DFT results

Task: estimate the r2SCAN meta-GGA result for a random solid solution of Au1−xRhx (x = 0.746) (space group Fm-3m).
Answer: ΔH_f 0.14 eV/atom

Task: estimate the r2SCAN meta-GGA result for the CaNiAl6(001) surface (space group P4/mmm) (terminated by a half-occupied layer of Ca over Al).
Answer: surface energy 1.06 J/m²

Q: What does r²SCAN with HSE06 band edges give for a Be-for-Al substitution in WZ aluminum arsenide (optimal growth conditions for forming the defect)?
A: The midgap formation energy is -0.12 eV.

Task: estimate the HSE06 hybrid DFT result for a random solid solution of Mo(S1−xTex)2 (x = 0.3635) (space group R3m).
Answer: calculated E_gap 1.49 eV

Task: estimate the r²SCAN with HSE06 band edges result for an In antisite on the Ga site in ordered In0.5Ga1.5O3 (space group Cm) (Wyck. 2a, frac. coords. 0.79 0 0.25, most defect-favoring growth limit) (remark: The perfect crystal gains by a distortion that a defect or a carrier set off in another calculation, so it is probably unstable at 0 K, and these numbers are for the undistorted form).
Answer: energy of formation for net charge 0 with the electron chemical potential at the VBM 0.01 eV

Task: estimate the r²SCAN with HSE06 band edges result for interstitial O in CaSi(BO3)2 (space group R-3).
Answer: unpaired-electron count n_unp at a net charge of +2 0.00, unpaired-electron count n_unp at a net charge of +1 1, unpaired-electron count n_unp at a net charge of 0 0.00, unpaired-electron count n_unp at a net charge of -1 1 and unpaired-electron count n_unp at a net charge of -2 0.00

Task: estimate the r²SCAN with HSE06 band edges result for an In vacancy in indium disilicate (space group C2/m).
Answer: unpaired-electron count n_unp at a net charge of -2 1 and unpaired-electron count n_unp at a net charge of -3 0.00

Q: What does r2SCAN meta-GGA give for the Ti2Ag(101) surface (space group I4/mmm) (terminated by a half-occupied layer of Ag over Ti)?
A: The Ag surface-atom displacement along the outward normal, referenced to the slab center is -0.06 Å.

Task: estimate the HSE06 hybrid DFT result for the Gd5Y3O12(011) surface (space group I2_12_12_1) (terminated by GdO3 over GdY, GdO3 and O, from the bulk band edges).
Answer: EA 0.27 eV

Q: What does r2SCAN meta-GGA give for distrontium rhodate (space group I4_1/acd)?
A: The calculated E_gap is 0.00 eV.

Q: What does r²SCAN+rVV10 give for C14H6CoKN2O8 (space group I4_1/a)?
A: The layer height h from lowest to highest nucleus is 11.22 Å, the layer strain upon isolation from the bulk is -1.0 %, the bulk interlayer spacing is 7.11 Å and the shortest interatomic distance between layers is 2.20 Å.

Task: estimate the r2SCAN meta-GGA result for the quaternary Heusler CrFeCoGa(100) surface (space group F-43m) (terminated by CrGa over FeCo).
Answer: E_vac − E_F 3.98 eV

Q: What does r²SCAN with HSE06 band edges give for a C-for-O substitution in yttrium oxytungstate (space group P2_12_12_1) (Wyckoff position 4a (0.18, 0.64, 0.82)) (remark: further charges may be stable)?
A: The PL band width W(300 K) for hole capture by the 0 state is 0.69 eV.

Q: What does r²SCAN with HSE06 band edges give for a Ba vacancy in Ba3Sn2 (space group P4_32_12) (Wyckoff position 4a (0.18, 0.18, 0))?
A: The unpaired-electron count n_unp at a net charge of 0 is 0.00, the unpaired-electron count n_unp at a net charge of -1 is 1 and the unpaired-electron count n_unp at a net charge of -2 is 0.00.

Q: What does r2SCAN meta-GGA give for the YZnAsO(102) surface (space group P4/nmm) (terminated by ZnO over As, from the bulk band edges)?
A: The E_vac − E_VBM is 4.20 eV.

Task: estimate the r²SCAN+rVV10 result for the ordered Hg0.5Zn0.5Se(010) surface (space group Pna2_1) (terminated by Se over HgZn, from the bulk band edges).
Answer: EA 5.11 eV

Q: What does DD-RSH-CAM give for a Mg vacancy in MgCdSi2P4 (space group I-4) (remark: further charges may be stable)?
A: The (+4/+3) level relative to the valence band maximum is 0.39 eV, the (+4/+3) level's depth below the conduction band minimum is 1.81 eV, the (+3/0) level relative to the valence band maximum is 0.51 eV, the (+3/0) level's depth below the conduction band minimum is 1.70 eV, the (0/-1) level relative to the valence band maximum is 0.67 eV and the (0/-1) level's depth below the conduction band minimum is 1.54 eV.

Task: estimate the r²SCAN+rVV10 result for the cadmium sulfide(10-14) surface (space group R3m) (terminated by Cd over S, from the bulk band edges).
Answer: EA 5.04 eV
Experiment gives CdS (P63mc) an electron affinity of 4.8 eV (single crystal, photoemission).

Task: estimate the HSE06 hybrid DFT result for F on Se's site in Zn2TeSe (space group P-4m2).
Answer: (+1/-1) level relative to the valence band maximum 1.57 eV and (+1/-1) level's depth below the conduction band minimum 0.42 eV

Q: What does r²SCAN with HSE06 band edges give for a C-for-As substitution in orthorhombic zinc monoarsenide?
A: The (0/-1) level relative to the valence band maximum is 0.01 eV and the (0/-1) level's depth below the conduction band minimum is 0.90 eV.

Task: estimate the DD-RSH-CAM result for O vacancy in Sr2GeO4 (space group Pna21) (site 4a at 0.25 0.51 0.36) (remark: further charges may be stable).
Answer: (+2/0) level relative to the valence band maximum 4.53 eV and (+2/0) level's depth below the conduction band minimum 2.86 eV

Task: estimate the HSE06 hybrid DFT result for Si on Ga's site next to interstitial H in beta-Ga2O3 (space group C2/m) (remark: shallow levels aren't counted).
Answer: max. stable charge state 2 e and minimum stable defect charge q 0 e

Q: What does r2SCAN meta-GGA give for the B2 YbZn(110) surface (space group Pm-3m) (terminated by YbZn over YbZn)?
A: The Zn surface-atom displacement along the outward normal, referenced to the slab center is -0.15 Å and the Yb surface-atom displacement along the outward normal, referenced to the slab center is 0.03 Å.

Q: What does HSE06 hybrid DFT give for interstitial Au in Au2(Se2O5)(SeO3)2 (space group C2/c) (remark: further charges may be stable)?
A: The (+3/+2) level relative to the valence band maximum is 0.29 eV, the (+3/+2) level's depth below the conduction band minimum is 2.69 eV, the (+2/+1) level relative to the valence band maximum is 0.66 eV and the (+2/+1) level's depth below the conduction band minimum is 2.32 eV.

Q: What does r²SCAN+rVV10 with HSE06 band edges give for a F-for-S substitution in K2Au2SnS4 (space group P-1) (on the 2i (0.21, 0.5, 0.26) site)?
A: The (+1/-1) level relative to the valence band maximum is 1.50 eV and the (+1/-1) level's depth below the conduction band minimum is 1.17 eV.

Q: What does r2SCAN meta-GGA give for the La2RhN3(001) surface (space group Immm) (terminated by a half-occupied layer of RhN over La)?
A: The surface energy is 1.14 J/m².

Task: estimate the r²SCAN with HSE06 band edges result for interstitial B in CsTaB2O6 (space group Pmn2_1) (remark: further charges may be stable).
Answer: unpaired-electron count n_unp at a net charge of +3 0.00, unpaired-electron count n_unp at a net charge of +2 1 and unpaired-electron count n_unp at a net charge of +1 0.00

Task: estimate the r²SCAN+rVV10 with HSE06 band edges result for KCuS (space group Pnma) (remark: only lower bounds).
Answer: Fermi-level limit for hole doping measured upward from the top of the valence band 0.53 eV and n-type Fermi-level limit below the conduction band edge 0.52 eV

Q: What does r2SCAN meta-GGA give for a self-trapped hole (STH) in kotoite-type magnesium orthoborate?
A: The self-trapping energy E_ST is 0.85 eV, the energy level above the valence band maximum is 2.35 eV and the lattice deformation energy is 1.50 eV.

Q: What does r2SCAN meta-GGA give for the (10-1) surface of Sr2BN2I (space group P21/m) (ending in 2 I over Sr, from the bulk band edges)?
A: The E_vac − E_VBM is 5.35 eV.

Q: What does r2SCAN meta-GGA give for the (10-11) surface of In6IrO12 (space group R-3) (ending in InO2 over In, from the bulk band edges)?
A: The EA is 5.57 eV.

Task: estimate the r2SCAN meta-GGA result for a pair made of a Li-for-Zn substitution and a Li-for-Zn substitution in zinc-blende ZnSe.
Answer: energy of the lowest-lying structure found with net charge -2 and pair distance 5.67 Å, referenced to the closest pair -0.15 eV